Compound, Space group, Method, Volume per atom [Å3/atom], measured
K2O2Zn, "Ibam, #72", hybrid DFT (HSE06), 16.9, -
As4ClCsO6, "R-3m, #166", r2SCAN+rVV10, 21.8, -
ReH3CO3, "Pmn21, #31", r2SCAN+rVV10, 12.0, -
Li2NiO4Ti, "I-4m2, #119", r2SCAN+U, 8.8, -
CsHfLiO3, "Cmcm, #63", r2SCAN+rVV10, 15.4, -
AuBaGdSe3, "Cmcm, #63", r2SCAN+rVV10, 26.7, volume 26.25 Å³/atom (diffraction)
nickel oxyhydroxide (NiO(OH)), "P21/m, #11", r2SCAN+U, 8.6, -
As5Li3Mn6, "Imm2, #44", DFT (r2SCAN), 19.4, -
BBeIr2Mg2, "P3212, #153", DFT (r2SCAN), 13.3, -
FeMn3N, "P4/mmm, #123", DFT (r2SCAN), 11.9, -
CuZnBS3, C2221, DFT (r2SCAN), 15.8, -
tetragonal scheelite BiVO4, I41/a, DFT-PBE, 13.1, BiVO4 (Pbcn): volume 13.46 Å³/atom (diffraction)
CaEuGd2O5, "Cmcm, #63", DFT-PBE, 15.3, -
Cl4CsTi, "Cmcm, #63", r2SCAN+U+rVV10, 30.8, -
SrMnO3, C2221, DFT-PBEsol, 11.3, SrMnO3 (P63/mmc): volume 11.64 Å³/atom (diffraction)
Ag4MgSnTe4, "P4mm, #99", HSEsol, 26.4, -
NaAg2SI, Amm2, r2SCAN+rVV10, 23.9, -
Ca9Sb2Si3, "Pnma, #62", DFT (r2SCAN), 30.6, -
Li4Se4Ti, "I-42m, #121", r2SCANh, 23.5, -
vanadium pentoxide (V2O5), "C2/m, #12", DFT (r2SCAN), 13.1, "V2O5 (Pmmn): volume 12.80 Å³/atom (292 K, diffraction)"
F5LuZn, "P2/c, #13", DFT-PBE, 13.3, -
BrLiOPb, "Pnma, #62", DFT (r2SCAN), 22.7, -
CrO6SrTe, "C2, #5", r2SCAN+U+rVV10, 13.4, -
Li3BeZn2As3, P3m1, DFT (r2SCAN), 16.2, -